Simulation summary

Task: estimate the MS-PBEl result for the (11-20) surface plane of rhombohedral LaYS2 in R-3m (film 3.9 angstroms in thickness).
Answer: WF 2.21 eV

Task: estimate the SG4 result for a thin (110)-oriented layer of Mg3Zn2In (thickness ≈ 9 Å, indices referred to the ordered cell).
Answer: WF 3.71 eV

Q: What does r²SCAN+SOC give for the (100) surface of Zr2PdSi2 in Immm (3.8 Å film)?
A: The WF is 3.70 eV.

Task: estimate the rev-vdW-DF2 result for the (110) surface of VPt4Pd2 in C2/m (10.5 Å film).
Answer: WF 5.32 eV

Task: estimate the r²SCAN result for the (100) surface of MnFe3Co in Imm2 (4.8 Å film) (remark: doubtful: the cells may differ in a second way, such as a distortion that only some of them made, so their differences needn't come from the stated change).
Answer: WF 4.00 eV

Task: estimate the GGA-PBEsol result for the (110) surface plane of cubic FeSi2 in Fm-3m (film 7.6 angstroms in thickness).
Answer: WF 4.87 eV
Experimentally, FeSi2 (Cmce) has a work function of 4.7 eV (film, ultraviolet photoelectron spectroscopy).

Q: What does r²SCAN give for the (110) surface of B2 RhGa in Pm-3m (10.6 Å film)?
A: The WF is 4.91 eV.

Task: estimate the HSE result for a (11-20) film of Ta2Nb2C3 (about 8 Å thick (on the ordered crystal's own axes), with Ti for the outermost Ta).
Answer: WF 3.30 eV

Q: What does r²SCAN give for the (100) surface plane of tetragonal La4SnSe3 in I4/mmm (film 12.3 angstroms in thickness)?
A: The WF is 2.74 eV.

Task: estimate the DFT-LDA result for the (100) surface plane of tetragonal Hf2PtSi2 in P4/mbm (film 12.6 angstroms in thickness).
Answer: WF 3.65 eV

Task: estimate the GGA-PBEsol result for the (101) surface plane of tetragonal CrRh2 in I4/mmm (film 12.9 angstroms in thickness).
Answer: WF 4.63 eV

Q: What does r²SCAN give for the (11-20) surface plane of hexagonal Bi in P63/mmc (film 10.7 angstroms in thickness) (remark: doubtful)?
A: The WF is 3.99 eV.
Experimentally, Bi (R-3m) has a work function of 4.25 eV (photoelectric).